According to GGA-PBEsol, Zr4Co3NiSi4 (space group No. 121) (remark: doubtful: the smearing may have much effect on the result) has a near-EF spin polarization of -15.37 % and a largest on-site spin moment of 0.465 μ_B. At the GGA-PBEsol level, UCu2P2 (space group P-3m1) (+1.5% biaxial strain in the (10-10) plane) shows a near-EF spin polarization of 99.21 % and an average in-plane normal stress (+ tensile, − compressive) of 3.542 GPa. According to SCAN+rVV10, FePt6Ni (space group No. 123) (-1% (001) biaxial strain) (remark: doubtful) has a near-EF spin polarization of -18.68 %. According to r²SCAN, Rb2VBr5 (space group No. 107) (-0.8% strain applied along the [001] axis) has a near-EF spin polarization of 100 %, a largest on-site spin moment of 1.968 μ_B, a ΔE vs. the undeformed cell of 0.079 meV atom⁻¹ and an applied uniaxial stress (σ > 0 for tension) of -0.072 GPa. At the rVV10 level, Hf4NbVSe6Te6 (space group P1) shows a near-EF spin polarization of 30.93 %. At the r²SCAN level, Fe3Al2 (space group No. 43) (ε_biax = -2.4% in the (010) plane, all other strains zero) shows a near-EF spin polarization of -36.92 % and a largest on-site spin moment of 2.386 μ_B. At the GGA-PBEsol level, La2RuScSe6 (space group No. 225) (external pressure of 1 GPa) (remark: doubtful) shows a near-EF spin polarization of -11.14 % and a largest on-site spin moment of 0.282 μ_B. According to r²SCAN, V5Ru4Co (space group No. 123) (ε_biax = -2.25% in the (001) plane, all other strains zero) has a near-EF spin polarization of 63.86 %, a largest on-site spin moment of 1.485 μ_B, a ΔE vs. the undeformed cell of 24.98 meV atom⁻¹ and an average in-plane normal stress (+ tensile, − compressive) of -13.41 GPa. At the GGA-PBEsol level, HFeOSe (space group No. 6) (remark: doubtful) shows a near-EF spin polarization of -17.05 %. According to r²SCAN, Fe3Ni (space group No. 123) has a near-EF spin polarization of -55.96 %, a G_VRH of 82.19 GPa, a VRH-averaged elastic modulus E of 215.6 GPa, a largest on-site spin moment of 2.960 μ_B, a relative energy vs. the R-3m polymorph of 6.30 meV atom⁻¹ and a ν_VRH of 0.312. At the r²SCAN level, CeIrAl4Si2 (space group No. 123) shows a near-EF spin polarization of 59.18 % and a largest on-site spin moment of 0.883 μ_B. When CeIrAl4Si2 (P4/mmm) is measured, the ordered moment is 1.41 μB (tetragonal KCu4S3 type, for Ce, 3.2 K, neutron powder diffraction). According to LDA, VPt2S4Te2 (space group No. 12) (remark: doubtful) has a near-EF spin polarization of 74.07 %. At the LDA level, DyCuNiGe2 (space group No. 119) shows a near-EF spin polarization of -88.43 % and a largest on-site spin moment of 4.707 μ_B. At the GGA-PBEsol level, Y2V2O7 (space group No. 227) (external pressure of 3 GPa) shows a near-EF spin polarization of 97.60 % and a largest on-site spin moment of 1.001 μ_B. At the OFR2 level, Ni2Cu4Al (space group No. 160) (remark: doubtful) shows a near-EF spin polarization of -26.73 %. At the mBEEF level, CuSnF6 (space group No. 163) shows a near-EF spin polarization of -100 % and a largest on-site spin moment of 0.813 μ_B. According to r²SCAN+D3(BJ), Nb2WVS8 (space group No. 25) (remark: doubtful) has a near-EF spin polarization of -28.26 %. According to GGA-PBEsol, NbMnFeGa (space group No. 215) (with the lattice vectors of VMnFeGa) has a near-EF spin polarization of -45.17 % and a largest on-site spin moment of 0.770 μ_B. According to HSE, Ti2Cr2C3 (space group No. 166) (with the lattice vectors of Ti2Mo2C3) has a near-EF spin polarization of 35.35 % and a largest on-site spin moment of 2.387 μ_B. At the r²SCAN level, Rb2CsRuF6 (space group Fm-3m) shows a near-EF spin polarization of -100 % and a largest on-site spin moment of 0.838 μ_B. According to GGA-PBEsol, CoPt2Cu5 (space group No. 139) (remark: doubtful) has a near-EF spin polarization of -69.72 %. At the LDA level, Pt4NiCd (space group No. 123) (remark: doubtful) shows a near-EF spin polarization of -14.64 %. At the MS2 level, MnSiN2 (space group No. 194) (with the lattice vectors of MnCN2) (remark: doubtful) shows a near-EF spin polarization of -14.30 %. According to GGA-PBEsol, KPrS2 (space group R-3m) (+1.6% biaxial strain in the (0001) plane) has a near-EF spin polarization of 100 % and a largest on-site spin moment of 1.910 μ_B. At the r²SCAN+rVV10 level, Cr4MgGa (space group P4/nmm) (remark: not the ground state; doubtful) shows a near-EF spin polarization of -0.57 % and a largest on-site spin moment of 2.959 μ_B. According to MS-B86bl, BaMoF6 (space group No. 148) has a near-EF spin polarization of 100 % and a largest on-site spin moment of 1.741 μ_B. At the HSEsol level, La2Er2In2O (space group No. 139) shows a near-EF spin polarization of -15.24 % and a largest on-site spin moment of 2.995 μ_B. At the OFR2 level, V2Pt2Se5Te3 (space group P3m1) shows a near-EF spin polarization of 64.45 % and a largest on-site spin moment of 1.611 μ_B. According to r²SCAN, TlCoF6 (space group R-3) has a near-EF spin polarization of -100 % and a largest on-site spin moment of 3.220 μ_B. At the GGA-PBEsol level, LaCuSb2O7Cl (space group No. 123) (external pressure of 12 GPa) shows a near-EF spin polarization of -17.53 % and a largest on-site spin moment of 0.501 μ_B. According to WC, CrPt7 (space group Fm-3m) (remark: doubtful) has a near-EF spin polarization of 30.92 %. At the HSE level, FeNb2TeS5 (space group Cm) (remark: doubtful) shows a near-EF spin polarization of 23.39 %.